Calculated properties

alpha-GeTe, -2.4% isotropic strain within the (101̄0) plane by r²SCAN → energy relative to the unstrained cell 4.735 meV/atom, mean in-plane stress, positive in tension -0.155 GPa
Li1 Na1 O6 Ta2 (space group Cmmm) by PBE → mean electron effective mass 0.44 electron masses
O6 Pb2 Ti1 Zr1 (space group P4mm) by PBE → static dielectric constant 78.8 [experiment: PbZr0.5Ti0.5O3 (tetragonal perovskite, mainly c-axis oriented, slight rhombohedral content, P4mm): static permittivity = 250 (film, along c, 300 K, LCR meter)]
Pb1 Pt1 Si1 (space group F4̄3m) by PBEsol → density of states within about 0.2 eV of the Fermi level 0.414 states/eV per atom, mean Fermi velocity 8.089 10⁵ m/s
Li2 O1 Se1 Zn1 (space group P4/mmm), uniaxial [100] strain of -1.2% by MACE-MPA-0 (machine-learned potential) → volume 13.1 Å³ per atom
Hf1 Pt1 S4 (space group P2/m), -1% isotropic strain within the (100) plane by vdW-DF-C09 (remark: without LO-TO splitting) → highest zone-center phonon frequency 354 cm⁻¹
YLuSi2O7 (space group C2), +2.25% uniaxial strain along [010] by MACE-MPA-0 (machine-learned potential) → energy relative to the unstrained cell 2.445 meV/atom, uniaxial stress, positive in tension 2.707 GPa
rhombohedral K2Sn2O3 (space group R-3m) by LDA → hole mass (harmonic mean over directions) 0.141 m_e
O4 Rh1 Sr2 (space group I4/mmm) by PBE → density of states within about 0.2 eV of the Fermi level 0.435 states/eV per atom, spin polarisation near the Fermi level -47.50 %, largest spin moment on one atom 0.662 μB
LiBaF3 (space group Pm-3m) by SevenNet-0 (machine-learned potential) → formation energy -3.47 eV per atom
P1 W1 (space group P6̄m2), -3% isotropic strain within the (0001) plane by PBEsol → lowest optical phonon at the zone centre (negative if imaginary) 409.6 cm⁻¹
zinc-blende ZnSe (space group F4̄3m) by MACE-MPA-0 (machine-learned potential) (remark: without LO-TO splitting) → highest zone-center phonon frequency 191 cm⁻¹ [experiment: highest zone-centre phonon = 205 cm⁻¹ (zinc blende, powder, 300 K, Raman scattering)]
ordered Zn₀.₂₅Cd₀.₇₅S (space group Cm) by PBEsol → lattice constant a 14.91 Å, lattice constant b 4.020 Å, lattice constant c 6.990 Å, density 4.755 g/cm³, mean distance to the nearest neighbour 2.420 Å, β of the conventional cell 117.8 °
Ca1 Ga2 (space group P6₃/mmc), at 0.5 GPa by PBE → volume 21.5 Å³ per atom
Ba2 O6 Ti1 Zr1 (space group P4mm), initial space group Cm by PBE → energy relative to the P4mm structure 0.00 meV/atom
Zr₂InC MAX phase (space group P6₃/mmc), +3% isotropic strain within the (0001) plane by r2SCAN+rVV10 → density of states within about 0.2 eV of the Fermi level 0.272 states/eV per atom